Calculations on Be$_2$Pd$_2$Th (I4/mmm, tetragonal) with DFT-r2SCAN yield a 300 K resistivity of 8-nm-wide square nanowires calculated with the r²SCAN functional of 33.5 micro-ohm cm. Calculations on ordered Mg$_{0.5}$Hg$_{0.5}$S$_2$C$_2$N$_2$ (P$\bar{1}$, triclinic) with DFT-r2SCAN yield a mean atomic volume of 19.0 Å3/atom. With r2SCAN with independent particles and HSE06's gap, at long wavelengths, we obtain for SnMoO4 (P213) an IPA birefringence Δn(0) in the static limit of 0.000 and a static refractive index in the independent-particle approximation of 2.16. Calculations on rock-salt AsTb with PBEsol, quasi-harmonic to first order yield an average linear thermal expansion coefficient at 300 K (PBEsol) of 9.7 ×10⁻⁶ K⁻¹, a linear thermal expansivity α averaged from 300 K to 1000 K using the PBEsol functional of 10.0 ×10⁻⁶ K⁻¹, a thermodynamic Gruneisen parameter γ$_{th}$ from PBEsol at T = 300 K of 1.44 and an isochoric thermal pressure coefficient at 300 K calculated with the PBEsol functional of 2.40 MPa/K. With DFT-r2SCAN, we obtain for BaGa$_3$Ge (I4mm, tetragonal) a magnetization M of 0.00 Bohr magnetons per atom. With GW (G₀W₀@r2SCAN), we obtain for AlInSe$_3$ (R3m, rhombohedral) a calculated E$_{gap}$ of 2.20 eV. Calculations on Sc2Se3 (Fddd) (temperature: 300) with self-consistent phonons (a learned potential corrected by r2SCAN, on DFT's structure as the potential relaxed it when warm) yield a lowest static phonon frequency in the supercell at 300 K (SCPH, r2SCAN-corrected potential) of 36 cm⁻¹, a SCPH static frequency of the lowest cell-doubling phonon at 300 K with an r2SCAN-corrected MLIP of 36 cm⁻¹, a static ω(Γ) of the lowest optical branch at T = 300 K (SCPH, ML potential corrected to r2SCAN) of 60 cm⁻¹, a SCPH anharmonicity parameter σ at T = 300 K with an interatomic potential corrected to the r2SCAN level of 0.22, a volume at 300 K from SCPH with an r2SCAN-corrected machine-learned potential of 24.53 Å3/atom and a SCPH phonon free energy at 300 K using a machine-learned potential corrected to r2SCAN of -22.6 meV atom⁻¹. Calculations on ordered Na$_{1.5}$Li$_{0.5}$TiO$_3$ (P3$_1$12, trigonal) with DFT-HSE06 yield a magnetization M of 0.00 Bohr magnetons per atom. Calculations on H$_4$TcTh (P$\bar{6}$m2, hexagonal) with DFT-r2SCAN (remark: the magnetic order is undecided) yield a magnetization M of 0.07 Bohr magnetons per atom. In experiments on CMgN2 (R-3m), the formation enthalpy is -61 kcal/mol (298 K). Calculations on CMgN$_2$ (P6$_3$/mmc, hexagonal) with DFT-HSE06 yield a heat of formation of -0.63 eV per atom. Calculations on MoO$_6$PbSr$_2$ (C2/m, monoclinic) with DFT-r2SCAN (remark: without LO-TO splitting) yield a top zone-centre optical mode of 747 cm⁻¹. Calculations on Heusler LuNi2Sn (Fm-3m) with DFT-r2SCAN yield a magnetization M of 0.00 Bohr magnetons per atom. With DFT-r2SCAN, we obtain for BaCd$_2$Pb$_2$ (I4/mmm, tetragonal) a calculated E$_{gap}$ of 0.00 eV. In the lab, MgO4W (P2/c) shows a volume of 10.98 Å³/atom (diffraction). Calculations on MgO$_4$W (C2/m, monoclinic) with r2SCAN+rVV10 yield a mean atomic volume of 12.5 Å3/atom. With r2SCAN+rVV10, we obtain for Br$_5$RbTl$_4$ (P4/mmm, tetragonal) a CBM effective mass of 0.32 mₑ. With r2SCAN with independent particles and r2SCAN's gap, at long wavelengths, we obtain for As$_2$Ba$_3$O$_2$Zn$_2$ (C2/m, monoclinic) an IPA birefringence Δn(0) in the static limit of 0.170 and a static refractive index in the independent-particle approximation of 2.86. With DFT-PBEsol, we obtain for Ca$_3$Li$_4$Si$_4$ (Immm, orthorhombic) a logarithmically averaged phonon energy ħω_log of 13.6 meV, a clean-limit London penetration depth of 81 nm, a clean-limit coherence length of 46 nm, a spread of SC gap Δ(k) over the FS of 42 % and a λ⟨ω²⟩ of 339 meV². Calculations on C$_3$Sc$_3$Zr (R3c, rhombohedral) with r2SCAN+rVV10 yield a transport spin polarisation P$_t$ (negative for minority spin) of 0.0 %, a root-mean-square band velocity at E$_F$ of 2.14 10⁵ m/s, a lowest plasma frequency ω$_p$ along any direction of 2.19 eV, a product of bulk resistivity and electron mean free path of 22.0 10⁻¹⁶ Ω m², a ρ × λ (best axis) of 18.7 10⁻¹⁶ Ω m² and a ρλ along the worst axis of 24.1 10⁻¹⁶ Ω m². With DFT-r2SCAN, we obtain for N$_4$WZn$_3$ (P$\bar{4}$3m, cubic) a density of 7.47 g/cm3, a decomposition energy (negative if stable) of 28 meV atom⁻¹ and a cohesive energy of the solid of 4.33 eV per atom. Calculations on CaO$_3$Te (Pnma, orthorhombic) with a calculation of effective masses (r2SCAN on HSE06's structure, without spin-orbit coupling) yield an average hole effective mass of 1.53 mₑ, a m$_h$* along the lightest direction of 0.96 mₑ, an effective hole mass m$_h$* along the direction of largest mass of 9.65 mₑ, a hole density-of-states effective mass of 2.14 mₑ, a separation ΔE between the top valence band and the next lower band at the hole band edge of 0.17 eV and a minimum energy spacing between the highest and second-highest valence bands near the band edge of 0.00 eV. With r2SCAN, for the best-conducting or the mean polarisation, we obtain for AlGaPt (F$\bar{4}$3m, cubic) (wavelength: 633, thickness: 10) (remark: above a zero of ε1 at 2.95 eV that is too damped to count) an E$_{pl}$ of the lowest plasmon mode (best-conducting or average polarization) of 16.60 eV. Calculations on KNbO3 (R3) with DFT-r2SCAN (remark: with a line 82% as strong at 135 cm⁻¹) yield a phonon frequency ω of the strongest Raman-active mode with 120 < ω < 400 cm⁻¹ of 127 cm⁻¹. With DFT-PBEsol, we obtain for Ca3Au3SnAs2 (P-62m) an αK_T (PBEsol, 300 K) of 4.44 MPa/K. With Boltzmann equation in r2SCAN, we obtain for TiSnO4 (Cmm2) (temperature: 300) a κ$_l$,avg at T = 300 K (r²SCAN) of 13.6 W/m-K. With PBEsol, quasi-harmonic to first order, we obtain for Au$_2$MgPr (P6$_3$/mmc, hexagonal) an average linear thermal expansion coefficient at 300 K (PBEsol) of 14.5 ×10⁻⁶ K⁻¹, a linear thermal expansivity α averaged from 300 K to 1000 K using the PBEsol functional of 14.9 ×10⁻⁶ K⁻¹, a thermodynamic Gruneisen parameter γ$_{th}$ from PBEsol at T = 300 K of 2.03 and an isochoric thermal pressure coefficient at 300 K calculated with the PBEsol functional of 3.73 MPa/K. With PBEsol, from the optical spectrum, we obtain for CaInSn$_2$ (P4/mmm, tetragonal) (wavelength: 633, thickness: 10) a Drude plasma frequency of 7.45 eV. With r2SCAN, from the optical spectrum, we obtain for LuRu2Si2 (I4/mmm) a Drude plasma frequency of 4.67 eV. Calculations on La2H3 (P-3m1) with r2SCAN+rVV10 yield a mean atomic volume of 16.4 Å3/atom. With DFT-HSE06, we obtain for cubic CaO$_3$Ti (Pm$\bar{3}$m, cubic) a magnetization M of 0.00 Bohr magnetons per atom. With DFT-r2SCAN, we obtain for AlBe$_2$Co (I4/mmm, tetragonal) a density of 4.36 g/cm3, a decomposition energy (negative if stable) of 221 meV atom⁻¹, a cohesive energy of the solid of 4.14 eV per atom and an electronic density of states at the Fermi level N(E$_F$) of 0.33 per eV per atom. With DFT-r2SCAN, we obtain for As$_2$FeGa (I$\bar{4}$2d, tetragonal) an effective hole mass m$_h$* along the direction of largest mass of 13.4 mₑ, a separation ΔE between the top valence band and the next lower band at the hole band edge of 0.67 eV, a smallest vertical gap to the next band up among states near the conduction band edge of 0.07 eV and a minimum energy spacing between the highest and second-highest valence bands near the band edge of 0.17 eV. With r2SCAN+rVV10, we obtain for IrSCl (Pmmn) a mean atomic volume of 19.8 Å3/atom.